## cubic Li$_2$NiIn (F$\bar{4}$3m), -1.2% biaxial strain in the (111) plane
r2SCAN results
theoretical band gap: 0.00 eV

## monoclinic ZrO2 (P21/c)
AM05 results
theoretical band gap: 3.59 eV
experiment: band gap = 5.5 eV

## SiO2 (I41/amd)
PBE results
theoretical smallest direct gap: 6.443 eV
experiment: SiO2 (P42/mnm): optical gap = 8.75 eV (single crystal, 290 K, optical absorption threshold)

## monoclinic Ga$_4$Se$_3$Te$_3$ (Pm)
r2SCAN results
remark: doubtful: the gap is so narrow that the bands may be inverted
hole mass (harmonic mean over directions): 0.361 m_e

## tetragonal MnPd$_2$Al (I4/mmm)
PET-OMat-S (machine-learned potential) results
remark: not the ground state
formation energy: -0.60 eV per atom

## CsCl-type SiRu (Pm-3m)
PBE results
shear modulus (Hill average): 107.3 GPa
Young's modulus (Hill average): 282.3 GPa
elastic constant C11: 502.3 GPa
elastic constant C12: 130.8 GPa
elastic constant C44: 73.08 GPa

## orthorhombic Mn$_2$SeTe (C222), -1% uniaxial strain along [001]
PBEsol results
volume: 25.6 Å³ per atom

## tetragonal Cu$_4$SbAs (P4mm)
PET-MAD-S 1.6 (machine-learned potential) results
bulk modulus: 105 GPa